AgScTe2 (R3m) by hybrid DFT (HSE06) => calculated band gap Eg 0.9 eV
CuFe2MnNi6Pt2 (I4mm) by MACE-MPA-0 (machine-learned potential) => G_Hill 78.79 GPa, Young's modulus E in the Hill approximation 207.3 GPa, maximum zone-centre vibrational frequency of the computational cell 250.9 cm^-1, MnFePtNi3–CuFePtNi3 mixing energy (P4mm endmembers as reference) -21.46 meV/atom, Poisson's ratio (Voigt–Reuss–Hill average) 0.315, aggregate compressional wave velocity VP 5.181 km/s
BaCuO2SeSr (I4/mmm), +0.5% biaxial strain parallel to (001) by DFT (r2SCAN) (remark: without LO-TO splitting) => highest optical phonon frequency at Γ 459 cm^-1
Be4OSe3 (P-43m) by WC => orientationally averaged effective hole mass (harmonic average) 0.466 mₑ
Au2BaGeTe4 (I222) by DFT (LDA) (remark: doubtful: it relaxed to a cell whose proportions differ from the given one's by over 8%) => ΔHf -0.5 eV atom⁻¹
RuPt2Al4 (R-3m), -2% uniaxial strain along [0001] by hybrid DFT (HSE06) => average DOS within approximately ±0.2 eV of the Fermi level 0.215 states/eV per atom, strain energy per atom 5.125 meV/atom, σ (uniaxial, tension positive) -5.515 GPa
CaNiSi2 (C2/m) by DFT (r2SCAN) => lattice parameter a 6.678 Å, cell parameter along the b axis 3.865 Å, c lattice constant 5.832 Å, calculated density 3.702 g/cm^3, ⟨dNN⟩ 2.497 Å, mean interatomic distance between calcium and its 20 nearest neighbouring atoms 3.447 Å
Ba4BrI4P (C2/m) by DFT-PBEsol => low-frequency dielectric constant 9
Al6InSb7 (R3m) by DFT (r2SCAN) => stiffness matrix element C13 27.63 GPa, stiffness matrix element C33 106.9 GPa, stiffness matrix element C44 27.20 GPa, Poisson's ratio (Voigt–Reuss–Hill average) 0.260, empirical Vickers hardness estimate 4.647 GPa, aggregate compressional wave velocity VP 4.627 km/s
MgSiO3 (Ibam), +1.12% shear strain between [001] and [010] by evGW0@r2SCAN => calculated direct gap Eg,dir 8.060 eV; vs experimental value: unstrained MgSiO3 (enstatite, Pbca): band gap 8.8 eV (300 K, normal-incidence specular reflectance)
Al2As2BiGa (Cm), lattice parameters set to GaAl2As2Sb values by GW (G₀W₀@HSE06) => calculated direct gap Eg,dir 1.402 eV
Ba4O12PbZr3 (Im-3m), uniaxially strained by +1.6% along [111], zero transverse strain by r2SCANh => calculated band gap Eg 3.6 eV
Ga2O (P6_3mc) by hybrid DFT (HSE06) => average DOS within approximately ±0.2 eV of the Fermi level 0.100 states/eV per atom
Cu2TlAlOSe3 (P1) by SevenNet-0 (machine-learned potential) => bulk modulus K 54 GPa
HRbS (Cmcm), +1% biaxial strain parallel to (001) by DFT (r2SCAN) => maximum distance from S to its first-shell neighbors 1.347 Å, lattice strain Δd/d0 of the (001) planes -0.686 %
Co2FeSb (I4/mmm), -1.5% biaxial strain parallel to (001) by CHGNet 0.3.0 (machine-learned potential) => strain energy per atom 0.838 meV/atom, average in-plane normal stress (+ tensile, − compressive) -0.399 GPa
vaesite (NiS2) by DFT-PBEsol => V/N 14 Å^3/atom; vs experimental value: volume 15.24 Å³/atom (135 K, diffraction)
3R-CCl2Lu2, under 1.5 GPa by rVV10 => lowest Γ-point phonon frequency excluding acoustic modes (imaginary reported as negative) 90.14 cm^-1
AuC4Cs2N4Rb (Cc) by hybrid DFT (HSE06) => V/N 25 Å^3/atom
HfMoRhZr (P4mm) by DFT (r2SCAN) => V/N 18 Å^3/atom
Ga2MgSc3 (P4/mmm) by hybrid DFT (HSE06) => lowest Γ-point phonon frequency excluding acoustic modes (imaginary reported as negative) 105.3 cm^-1
AuC2K (P4_2/mmc) by DFT (r2SCAN) => ΔHf 0.1 eV atom⁻¹
GaNaO4Si (I-4) by DFT (LDA) => bulk modulus K 51 GPa
NaSe (R3m) by GLLB-SC => calculated direct gap Eg,dir 1.520 eV